At the r2SCAN level, B6 K3 Nb2 O18 Ta1 in P1̄ shows an ε∞ (r2SCAN) of 3.33. At the r2SCAN level, NdAl3(BO3)4 in R32 shows an ω_max(Γ) without LO-TO splitting of 1373 1/cm, an ω of the strongest Raman mode (ω > 50 cm⁻¹) of 1026 1/cm, a dS/dΩ of the strongest Raman line with ω > 50 cm⁻¹ of 11.2 10⁻⁹ per cm and steradian, an area of the dominant Raman line normalised to that of the whole spectrum of 24 % and a total Raman efficiency S_tot for shifts above 50 cm⁻¹ without LO lines of 47.3 10⁻⁹ per cm and steradian. In the lab, NdAl3(BO3)4 (R32) shows a highest zone-centre phonon of 1367 cm⁻¹ (powder, IR absorption in KBr). According to r2SCAN, 2H-BaCoO3 in P63/mmc has a cell volume per atom of 13.0 Å^3/atom. When BaCoO3 (P-6m2) is measured, the volume is 13.11 Å³/atom (diffraction). According to r2SCAN+DMFT at 600 K with a fixed double counting, Fe14 Mn1 Si7 Ti6 in R3 has a sensitivity of the electrical resistivity to a factor-of-ten decrease in the assumed scattering rate of 24 % and a κe(600 K) from paramagnetic DMFT of 0.5 W/m·K. At the r2SCAN+rVV10 level, Tl2PtI6 in P21/c shows a bulk modulus B0 of 19 GPa. At the r2SCAN level, In2 Pb2 S5 in C2/m shows a calculated Eg of 1.27 eV. According to r2SCAN, Mg2 Sb2 Te5 in P3̄m1 has a modulus of rigidity (G) of 16 GPa and an E-modulus of 40 GPa. At the r2SCAN level, As2 Pd1 Si6 in R3̄m shows a calculated density of 3.88 g/cm3, an E_hull (compound itself excluded from the hull) of 119 meV atom⁻¹, a cohesive energy of 4.25 eV/atom and a total density of states (TDOS) at EF of 0.22 per eV per atom. At the r2SCAN level, a (116)-oriented surface of O2 Pb1 Th2 in I4/mmm shows an electron work function of 2.97 eV. According to r2SCAN+rVV10, As1 Bi2 S2 in C2/m has a largest principal value of the r2SCAN BTE lattice thermal conductivity tensor at 300 K of 3.48 W/m·K. At the r2SCAN+rVV10 level, wurtzite magnesium telluride shows a calculated density of 3.77 g/cm3, an E_hull (compound itself excluded from the hull) of -493 meV atom⁻¹ and a cohesive energy of 3.19 eV/atom. Experiment gives it a density of 3.86 g/cm³ (hexagonal). Experiment gives MgTe (phase not stated) a cohesive energy of 2.86 eV per atom (heats of formation). At the HSE06 with spin-orbit coupling level, F3 H4 N1 Pb1 in R3c shows a Rashba character of the spin texture around the valence band maximum in HSE06 of 100 %.